First-principles data

c-BAs, under an applied pressure of 5 GPa | DFT-PBEsol | κl,avg (300 K): 1215 W/m-K | isotropic average of the lattice thermal conductivity tensor at 300 K in the absence of isotopic disorder: 1388 W/m-K [measured: BAs (zincblende, F-43m) at ambient pressure: thermal conductivity = 1300 W/(m K) (single crystal, 298 K, nearly defect-free)]
zinc-blende AlP (F-43m), -1% biaxial strain in the (001) plane | PET-MAD-S 1.6 (machine-learned potential) | κl,avg (300 K): 118.5 W/m-K | phonon thermal conductivity perpendicular to the c-axis at 300 K: 115.7 W/m-K | lattice thermal conductivity κL along c at 300 K: 123.9 W/m-K | isotropic average of the lattice thermal conductivity tensor at 300 K in the absence of isotopic disorder: 118.5 W/m-K [measured: unstrained AlP (sphalerite, F-43m): thermal conductivity = 92 W/(m K) (300 K); unstrained AlP (zincblende, F-43m): thermal conductivity = 0.9 W/(cm K), or 90 W/(m K), thermal conductivity = 90 W/(m K) (298 K)]
MgZnSSe (P3m1) | PET-MAD-S 1.6+D3(BJ) (machine-learned potential) | κl,avg (300 K): 13.49 W/m-K | phonon thermal conductivity perpendicular to the c-axis at 300 K: 13.99 W/m-K | lattice thermal conductivity κL along c at 300 K: 12.49 W/m-K | isotropic average of the lattice thermal conductivity tensor at 300 K in the absence of isotopic disorder: 14.45 W/m-K
6H-SiC, starting from P63mc structure 2 | PET-OMat-S (machine-learned potential) (remark: doubtful: the k-mesh, or the interpolation on it, may be too coarse) | κl,avg (300 K): 325.1 W/m-K | lattice thermal conductivity κL along c at 300 K: 255.4 W/m-K | isotropic average of the lattice thermal conductivity tensor at 300 K in the absence of isotopic disorder: 365.2 W/m-K [measured: thermal conductivity = 4.9 W/(cm K) (6H, 300 K), thermal conductivity = 273 W/(m K) (6H, single crystal, along c, 300 K, semi-insulating)]
CuAu-ordered GaAlAs2 (P-4m2), +1.2% (110) biaxial strain | PET-MAD-S 1.6 (machine-learned potential) | κl,avg (300 K): 39.77 W/m-K | phonon thermal conductivity perpendicular to the c-axis at 300 K: 41.49 W/m-K | lattice thermal conductivity κL along c at 300 K: 36.31 W/m-K | isotropic average of the lattice thermal conductivity tensor at 300 K in the absence of isotopic disorder: 40.53 W/m-K [measured: unstrained Al0.5Ga0.5As (alloy, F-43m): thermal conductivity = 11 W/(m K) (alloy)]
CaCd2P2 (P-3m1), +2.4% biaxial strain in the (0001) plane | PET-OMAD-S (machine-learned potential) | κl,avg (300 K): 2.704 W/m-K | phonon thermal conductivity perpendicular to the c-axis at 300 K: 2.915 W/m-K | lattice thermal conductivity κL along c at 300 K: 2.281 W/m-K | isotropic average of the lattice thermal conductivity tensor at 300 K in the absence of isotopic disorder: 2.738 W/m-K
NiSi3P4 (I-42m), -1.5% (001) biaxial strain | PET-OMat-S+D3(BJ) (machine-learned potential) | κl,avg (300 K): 34.70 W/m-K | phonon thermal conductivity perpendicular to the c-axis at 300 K: 35.08 W/m-K | lattice thermal conductivity κL along c at 300 K: 33.93 W/m-K | isotropic average of the lattice thermal conductivity tensor at 300 K in the absence of isotopic disorder: 35.67 W/m-K [measured: unstrained NiSi3P4 (I-42m): thermal conductivity = 10 W/(m K) (polycrystal, 300 K, PPMS thermal transport option)]
InAl2PAs2 (P3m1), ε_[1-100] = -1.5%, uniaxial | PET-OMat-S (machine-learned potential) | κl,avg (300 K): 15.79 W/m-K | phonon thermal conductivity perpendicular to the c-axis at 300 K: 18.91 W/m-K | lattice thermal conductivity κL along c at 300 K: 9.533 W/m-K | isotropic average of the lattice thermal conductivity tensor at 300 K in the absence of isotopic disorder: 15.80 W/m-K